Simulation summary

| Compound | Space group | Method | Remark | Result | experiment |
|---|---|---|---|---|---|
| CsRbTc2I6 | Fm-3m | r²SCAN+rVV10 | - | largest atomic moment 3.62 μB; magnetisation 0.00 T; lead of parallel spins over the best other order -261 meV per magnetic atom | - |
| Li13Co6RuO20 | Cm | r²SCAN+U | the magnetic order is undecided | largest atomic moment 1.41 μB; magnetisation 0.00 T; lead of parallel spins over the best other order -2 meV per magnetic atom | - |
| CrAsO3 | Pnma | r2SCAN | - | largest atomic moment 2.45 μB; magnetisation 0.00 T; lead of parallel spins over the best other order -3 meV per magnetic atom | - |
| Ti6CdPb | Amm2 | r2SCAN | - | largest atomic moment 1.02 μB; magnetisation 0.00 T; size of the spin polarisation at Fermi level 0.0 %; lead of parallel spins over the best other order -8 meV per magnetic atom | - |
| FeP2O4F4 | C2 | r²SCAN+U | - | largest atomic moment 3.37 μB; magnetisation 0.00 T; lead of parallel spins over the best other order -2 meV per magnetic atom | - |
| CuNiO(SO4) | C2/c | r²SCAN+U | - | largest atomic moment 1.70 μB; magnetisation 0.00 T; lead of parallel spins over the best other order -11 meV per magnetic atom | - |
| TiV2O5 | C2/c | r2SCAN | - | largest atomic moment 1.41 μB; magnetisation 0.56 T | - |
| Eu2PO3N | C2/m | r²SCAN+rVV10 | - | largest atomic moment 6.72 μB; magnetisation 1.76 T; lead of parallel spins over the best other order 3 meV per magnetic atom | - |
| AlCr2WO8 | Imm2 | PBE+U | - | largest atomic moment 2.32 μB; magnetisation 0.47 T; lead of parallel spins over the best other order 5 meV per magnetic atom | - |
| Ra4CrO5 | Cmcm | r²SCAN+U+rVV10 | - | largest atomic moment 2.86 μB; magnetisation 0.00 T; lead of parallel spins over the best other order -108 meV per magnetic atom | - |
| barium cuprate | Pnma | PBEsol | - | largest atomic moment 0.49 μB; magnetisation 0.00 T; lead of parallel spins over the best other order -10 meV per magnetic atom | - |
| Cr2V7O10 | P-1 | r²SCAN+U | - | largest atomic moment 2.40 μB; magnetisation 0.00 T; lead of parallel spins over the best other order -239.7 meV per magnetic atom | - |
| VFeH | Pmma | r2SCAN | - | largest atomic moment 2.07 μB; magnetisation 0.00 T; size of the spin polarisation at Fermi level 0.0 %; lead of parallel spins over the best other order -49 meV per magnetic atom | - |
| ThUCl8 | I-4 | r²SCAN+U | the magnetic order is undecided | largest atomic moment 1.90 μB; magnetisation 0.09 T; lead of parallel spins over the best other order 0.0 meV per magnetic atom | - |
| Li2EuSb2 | P4/nmm | PBE | - | largest atomic moment 6.79 μB; magnetisation 0.00 T; size of the spin polarisation at Fermi level 0.0 %; lead of parallel spins over the best other order 0.0 meV per magnetic atom | - |
| CaScMoO4 | Pnma | r²SCAN+U | - | largest atomic moment 1.67 μB; magnetisation 0.00 T; lead of parallel spins over the best other order -124 meV per magnetic atom | - |
| Zr5Sb3 | P6_3/mcm | r²SCAN+rVV10 | - | largest atomic moment 0.22 μB; magnetisation 0.09 T; size of the spin polarisation at Fermi level 22 % | - |
| RhRuBr6 | P-31m | r²SCAN+rVV10 | - | largest atomic moment 0.74 μB; magnetisation 0.00 T; lead of parallel spins over the best other order -10.2 meV per magnetic atom | - |
| CrReO4 | C2/m | r²SCAN+rVV10 | - | largest atomic moment 2.25 μB; magnetisation 0.00 T; size of the spin polarisation at Fermi level 0.0 %; lead of parallel spins over the best other order -53 meV per magnetic atom | ordered moment = 1.91 μB (for Cr, 2 K, neutron powder diffraction) |
| K2NiI2Br2 | I4/mmm | r²SCAN+rVV10 | - | largest atomic moment 1.43 μB; magnetisation 0.00 T; lead of parallel spins over the best other order -192 meV per magnetic atom | - |
| hexagonal cesium nickel fluoride | - | r²SCAN+rVV10 | the magnetic order is undecided | largest atomic moment 1.70 μB; magnetisation 0.28 T; lead of parallel spins over the best other order 0.0 meV per magnetic atom | ordered moment = 2.26 μB (for Ni, neutron diffraction); CsNiF3 (phase not stated): saturation moment per atom = 0.12 μB (4.2 K, not the form ordering near 2.7 K) |
| Ti3O4 | Fd-3m | r2SCAN | - | largest atomic moment 0.80 μB; magnetisation 0.00 T; size of the spin polarisation at Fermi level 0.0 %; lead of parallel spins over the best other order -62 meV per magnetic atom | - |
| Cs2K2Ti3F12 | C2/m | r²SCAN+U | the magnetic order is undecided | largest atomic moment 1.43 μB; magnetisation 0.15 T; lead of parallel spins over the best other order 0.0 meV per magnetic atom | - |
| BaV(BO3)2 | R-3 | r2SCAN | the magnetic order is undecided | largest atomic moment 0.83 μB; magnetisation 0.10 T; lead of parallel spins over the best other order 1 meV per magnetic atom | - |